Benchmark for B3N3H3Br3 (Pnma)

Volume
- calculated, r2SCAN+rVV10: 16.05 Å³/atom
- measured: 16.56 Å³/atom (123 K, diffraction)